DFT results

1. CaZrO3 (R3c): DFT (r2SCAN) volume per atom 13.2 Å³/atom [experiment: CaZrO3 (Pm-3m): volume 12.99 Å³/atom (diffraction)]
2. cubic Ni21Ge2B6 (Fm-3m, no. 225), (110) slab: DFT (r2SCAN) surface formation energy 2.39 J/m2
3. kesterite SnBeCu2S4, bands: hse06, direction: fastest, kelvin: 300, field: 100, length: 50, height: 0.65: ensemble Monte Carlo (on r2SCAN's valleys corrected by HSE06, with an input set by hand) (remark: with an input chosen by hand) maximum of the electron velocity–field curve 1.41 10⁷ cm/s, applied field needed to bring electrons to 90% of their highest drift velocity 35 kV/cm, drop in electron drift velocity from its peak to its value at twice the peak field 17 %, electron drift velocity at 100 kV/cm 1.23 10⁷ cm/s, mean electron energy ⟨E⟩ (F = 100 kV/cm) 0.372 eV, electron ⟨v⟩ over the first 50 nm travelled at F = 100 kV/cm 1.86 10⁷ cm/s
4. hexagonal Al5Sr5Si (P-6m2, no. 187): DFT (r2SCAN) minimum over directions of the phonon-limited resistivity ρ at 300 K (r2SCAN, with SOC correction if any) 63.36 micro-ohm cm
5. trigonal ZnCu2 (P-3m1, no. 164), (01-12) slab: DFT (r2SCAN) surface formation energy 1.39 J/m2
6. Sc5Rh (C2/m): DFT (r2SCAN) calculated density 4.09 g/cm^3, energy relative to the most stable decomposition products 51 meV per atom, electronic density of states at the Fermi level N(EF) 0.81 per eV per atom
7. chalcopyrite-type zinc silicon phosphide: hybrid DFT (HSE06) calculated Eg 1.96 eV [experiment: band gap 2.13 eV (77 K, pseudodirect or indirect, weak, E perpendicular to c, possibly defect-related, absorption)]
8. tetragonal lanthanum copper oxytelluride (LaCuOTe) (P4/nmm, no. 129): hybrid DFT (HSE06) volume per atom 20.5 Å³/atom
9. GaSi2Sb (I-42d): r2SCAN+rVV10 phonon thermal conductivity κph in the direction where it is highest, from the Boltzmann equation with r2SCAN at 300 K 57.62 W/m·K, gain in phonon thermal conductivity at 300 K on removing isotope scattering (r2SCAN with a dispersion correction) 7.67 %
10. Zr3O3N2 (Cmcm): r2SCAN+rVV10 calculated Kane energy at the minimum direct band gap 1.70 eV
11. tetragonal chalcocite (copper(I) sulfide): AMSET without the carriers' screening of phonons (r2SCAN's bands fitted to HSE06's, with spin-orbit coupling) Fröhlich scattering fraction for electrons in the impurity-free crystal at 600 K 92 %, thermoelectric power factor (PF) anisotropy ratio, best/worst axis, with electron doping optimised for the best axis (AMSET, T = 600 K) 1.0, AMSET power factor at 600 K and optimal electron doping along the most favourable axis 12.1 μW/(cm K²), AMSET n-type conductivity at 600 K for n = 10¹⁹ cm⁻³ 244 S/cm, electron mobility at n = 10¹⁹ cm⁻³ and 600 K (AMSET) 152 cm²/Vs
12. Sb4Te3Se3 (R3m): hybrid DFT (HSE06) calculated minimum direct band gap 0.38 eV
13. triclinic barium pyroarsenate (Ba2As2O7) (P-1, no. 2): PBE0 net magnetic moment μ 0.00 μB per atom
14. orthorhombic AlMnEr (Imma, no. 74): DFT-PBEsol maximum spin polarization of the phonon-limited current over all directions 22 %, abs(mean current spin polarization), e–ph scattering only 0.00 %, e-ph-limited resistivity at 300 K, minimised over current direction 49.96 micro-ohm cm
15. Ba2UN3 (Cmme), (112) surface: DFT (r2SCAN) surface formation energy 0.51 J/m2
16. tetragonal CrGaNiO4 (P4122, no. 91), (110) slab: r2SCAN+U (remark: may be polar) surface formation energy 2.01 J/m2